PBEsol gives La₃Zn₂ [I4/mmm] a lattice constant a of 3.748 Å, a lattice constant c of 19.04 Å, a density of 6.800 g/cm³ and a mean distance to the nearest neighbour of 3.154 Å.

r2SCAN gives Ga₂BN₂P [Imm2] (uniaxial strain ε = -1% along [001]) a lattice constant a of 3.216 Å, a lattice constant b of 9.346 Å, a lattice constant c of 4.626 Å, a density of 4.998 g/cm³, a mean distance to the nearest neighbour of 1.789 Å and a shortest distance from P to its first shell of neighbours of 1.985 Å.

rVV10 predicts that LiO₈ [C2/m] has a lattice constant a of 7.879 Å, a lattice constant b of 6.016 Å, a lattice constant c of 4.153 Å, a density of 2.434 g/cm³, a mean distance to the nearest neighbour of 1.340 Å and a β of the conventional cell of 110.7 °.

r2SCAN+D3(BJ) predicts that SnTeS₄ [P2/m] has a lattice constant a of 5.935 Å, a lattice constant b of 3.721 Å, a lattice constant c of 6.471 Å, a density of 4.353 g/cm³, a mean distance to the nearest neighbour of 2.595 Å and a β of the conventional cell of 90.06 °.

PBEsol gives perovskite YRuO₃ (+2.4% equibiaxial strain in (010)) a lattice constant a of 5.958 Å, a lattice constant b of 7.330 Å, a lattice constant c of 5.241 Å, a density of 6.906 g/cm³, a mean distance to the nearest neighbour of 2.083 Å and a shortest distance from Ru to its first shell of neighbours of 1.997 Å. Experiment gives YRuO3 (Pnma) a = 5.825, b = 7.554, c = 5.209 Å (300 K, synchrotron X-ray powder refinement, on the paper's own axes).

PBEsol predicts that FeZnSn2O6 [R3] has a lattice constant a of 5.322 Å, a lattice constant c of 14.06 Å, a density of 6.568 g/cm³ and a mean distance to the nearest neighbour of 2.035 Å.

r2SCAN gives SrMgScPt₂ [F222] a lattice constant a of 6.146 Å, a lattice constant b of 6.147 Å, a lattice constant c of 11.85 Å, a density of 8.121 g/cm³, a mean distance to the nearest neighbour of 2.832 Å and a mean distance from Sc to its 4 nearest neighbours of 2.706 Å.

r2SCAN gives gamma'-MoC (P = 4 GPa) a lattice constant a of 2.901 Å, a lattice constant c of 11.31 Å, a density of 8.700 g/cm³, a mean distance to the nearest neighbour of 2.185 Å, a shortest distance from C to its first shell of neighbours of 2.178 Å and a longest distance from C to its first shell of neighbours of 2.205 Å. In the lab, MoC (hexagonal) at ambient pressure shows a density of 9150 kg/m³. In the lab, MoC (γ′, hexagonal, P63/mmc) at ambient pressure shows a = 2.932, c = 10.97 Å (x-ray diffraction).

r2SCAN gives GaAl₂As₃ [I4̄m2] (+1.2% equibiaxial strain in (110)) a lattice constant a of 4.018 Å, a lattice constant c of 17.20 Å, a density of 4.170 g/cm³, a mean distance to the nearest neighbour of 2.466 Å, a shortest distance from Ga to its first shell of neighbours of 2.470 Å and a longest distance from Ga to its first shell of neighbours of 2.470 Å.

r2SCAN predicts that Hg₄SiGe₃Te₄ [P3m1] (-1.5% equibiaxial strain in (0001)) has a lattice constant a of 8.255 Å, a lattice constant c of 5.709 Å, a density of 7.683 g/cm³, a mean distance to the nearest neighbour of 2.814 Å, a shortest distance from Te to its first shell of neighbours of 2.714 Å and a longest distance from Te to its first shell of neighbours of 2.851 Å.

r2SCAN+rVV10 gives AuTlBr4 [C2/m] a lattice constant a of 7.726 Å, a lattice constant b of 12.86 Å, a lattice constant c of 4.157 Å, a density of 6.158 g/cm³, a mean distance to the nearest neighbour of 2.606 Å and a mean distance from Br to its nearest neighbour of 2.451 Å.

r2SCAN gives CN [Pnnm] a lattice constant a of 3.937 Å, a lattice constant b of 5.296 Å, a lattice constant c of 2.366 Å, a density of 3.502 g/cm³, a mean distance to the nearest neighbour of 1.428 Å and a shortest distance from N to its first shell of neighbours of 1.428 Å. Experimentally, it has a = 3.935 Å (single crystal, synchrotron single-crystal XRD, on the paper's own axes).

r2SCAN predicts that K2AcLaSe4 [P2/m] has a lattice constant a of 7.809 Å, a lattice constant b of 4.508 Å, a lattice constant c of 8.062 Å, a density of 4.698 g/cm³, a mean distance to the nearest neighbour of 3.142 Å and a β of the conventional cell of 108.8 °.

PBEsol predicts that HfZr₃In₂ [P3̄m1] has a lattice constant a of 4.997 Å, a lattice constant c of 5.957 Å, a density of 8.788 g/cm³ and a mean distance to the nearest neighbour of 2.916 Å.

r2SCAN+rVV10 predicts that MoO₂I₂ [C2/c] has a lattice constant a of 17.23 Å, a lattice constant b of 3.955 Å, a lattice constant c of 7.417 Å, a density of 5.136 g/cm³, a mean distance to the nearest neighbour of 2.147 Å and a β of the conventional cell of 102.4 °.

r2SCAN predicts that BaMg₅P₄ [P3̄m1] has a lattice constant a of 4.255 Å, a lattice constant c of 14.15 Å, a density of 2.864 g/cm³, a mean distance to the nearest neighbour of 2.673 Å, a shortest distance from P to its first shell of neighbours of 2.570 Å and a longest distance from P to its first shell of neighbours of 2.889 Å.